HSE06+D3(BJ) gives orthorhombic C6H13ClN2 (Cmc2_1) (1 GPa) a calculated VBM–CBM gap of 6.29 eV. SevenNet-0 (machine-learned potential) gives rhombohedral SrCa3MgIn3 (R-3m) (ordered, space group R-3m, 50% unlike pairs) a bulk modulus K of 31 GPa. hybrid DFT (HSE06) gives rhombohedral BaNiCu2 (R-3m) an enthalpy of formation of 0.03 eV/atom. DFT (PBEsol) gives orthorhombic VNbO4 (Cmm2) (uud spin arrangement) a mean density of states in a window of roughly ±0.4 eV centred on E_F of 0.629 states/eV per atom, a spin polarization near the Fermi level of 18.63 %, a max. atomic spin moment m_s of 1.377 Bohr magnetons and an energy relative to the ferromagnetically initialized solution of 63.56 meV per V atom. rVV10 gives monoclinic C12H9NOS2 (P2_1/c) (remark: doubtful: the cell isn't fully relaxed) a reciprocal of the direction-averaged inverse hole effective mass of 1.867 m_0. HSE06+D3 gives thiourea (CH4N2S) (Pnma) a unit-cell parameter a of 7.447 Å, a b-axis lattice constant of 8.529 Å, a lattice parameter c of 5.488 Å, a crystal density of 1.450 g/cm^3, an average nearest-neighbor distance of 1.139 Å and a distance from carbon to the closest atom in its first coordination shell of 1.328 Å. Measurements on it find a = 7.657, b = 8.588, c = 5.485 Å (diffraction, on the paper's own axes). BEEF-vdW gives trigonal TiMo3S6Te2 (P3m1) (+0.8% equibiaxial strain in (0001)) an average volume per atom of 21.5 Å^3/atom. DFT (r2SCAN) gives CaCdOS (P63mc) (+1.5% uniaxial strain along [0001]) a reciprocal of the direction-averaged inverse hole effective mass of 0.563 m_0. hybrid DFT (HSE06) gives trigonal ZrGe2O6 (P-31m) (remark: doubtful: it includes the strain energy of another functional's geometry) an enthalpy of formation of -2.36 eV/atom. DFT (LDA) gives monoclinic IrSnS4 (P2/m) (remark: doubtful: it includes the strain energy of another functional's geometry) an enthalpy of formation of -0.54 eV/atom. hybrid DFT (HSE06) gives trigonal WTi2S6 (P-31m) a calculated VBM–CBM gap of 0.00 eV. DFT (PBEsol) predicts that InSc7N8 (R-3m) (remark: doubtful: the gap is so narrow that the bands may be crossed or inverted) has a calculated direct gap E_g,dir of 1.001 eV. SevenNet-0 (machine-learned potential) gives tetragonal MoCu8 (I4/mmm) an average volume per atom of 12.5 Å^3/atom. DFT (r2SCAN) predicts that tetragonal Zn3BeN2O (P4/mmm) has an average volume per atom of 10.1 Å^3/atom. DFT (r2SCAN) predicts that monoclinic niobium diphosphide (NbP2) (C2/m) (-2% equibiaxial strain in (010)) has an average volume per atom of 15.7 Å^3/atom. rev-vdW-DF2 gives monoclinic Zr2VS4Se2 (Cm) a mean density of states in a window of roughly ±0.2 eV centred on E_F of 0.472 states/eV per atom, a spin polarization near the Fermi level of 88.38 % and a max. atomic spin moment m_s of 1.057 Bohr magnetons. PET-OMat-S (machine-learned potential) gives trigonal Ru5Ni2Si4 (P3m1) an average volume per atom of 13.3 Å^3/atom. DFT (LDA) gives trigonal Ta2WS2Se4 (P3m1) a mean density of states in a window of roughly ±0.2 eV centred on E_F of 0.550 states/eV per atom. MACE-MPA-0 (machine-learned potential) gives tetragonal LaCoAs (I4_1md) a minimum optical phonon frequency ω_min at the Γ point (imaginary modes negative) of 59.90 cm-1. rev-vdW-DF2 predicts that monoclinic Sn2PtSe6 (C2/m) has an average volume per atom of 24.3 Å^3/atom. hybrid DFT (HSE06) gives tetragonal HfCr4Al3 (P4/mmm) (lattice parameters set to TaCr4Al3 values) a calculated VBM–CBM gap of 0.00 eV. r²SCANh predicts that monoclinic Ca2ScIn3O8 (Cm) has an average volume per atom of 12.4 Å^3/atom. HSE06+D3(BJ) gives triclinic C14H14N4O6 (P-1) (ε_[100] = +3%, uniaxial) a calculated direct gap E_g,dir of 3.610 eV. PBEsol+DMFT predicts that HfRhCoGa (F-43m) (+3.6% shear strain between [110] and [001]) has a largest local d moment surviving at long times in the paramagnet of 0.571 Bohr magnetons, a max. instantaneous d moment of 1.483 Bohr magnetons and a QP mass enhancement of 1.765. DFT (r2SCAN) gives monoclinic CaGa4O7 (C2/c) (ε_[010] = +1.5%, uniaxial) a maximum distance from Ga to its first-shell neighbors of 1.888 Å and an average Poisson strain of -0.510 %. r²SCAN+rVV10 predicts that tetragonal carbon diselenide (CSe2) (P4_2/mnm) (1.5 GPa) has a minimum optical phonon frequency ω_min at the Γ point (imaginary modes negative) of 47.89 cm-1. DFT (r2SCAN) predicts that Cu3ZnAl2 (Cmmm) has a crystal density of 6.751 g/cm^3 and an average nearest-neighbor distance of 2.539 Å. r²SCAN+D3(BJ) predicts that Hf2TiSe6 (C2/m) (+0.5% uniaxial strain along [010]) has an energy difference ΔE with respect to the unstrained lattice of 0.187 meV/atom and a stress along the uniaxial loading direction (positive for tension) of 0.597 GPa. hybrid DFT (HSE06) gives tetragonal AgCd2AlSe4 (I-42m) an enthalpy of formation of -0.77 eV/atom. PET-OMAD-S (machine-learned potential) gives In3Ga4AlN8 (Pm) (remark: without LO-TO splitting) a highest-frequency Γ mode without LO–TO splitting of 754 cm-1. GW (G0W0 from HSE06) predicts that rhombohedral In2Al3NP4 (R3m) has a calculated direct gap E_g,dir of 0.730 eV. DFT (PBEsol) predicts that orthorhombic Fe5RuPd4 (Cmmm) (-2% equibiaxial strain in (100)) has an average volume per atom of 12.7 Å^3/atom.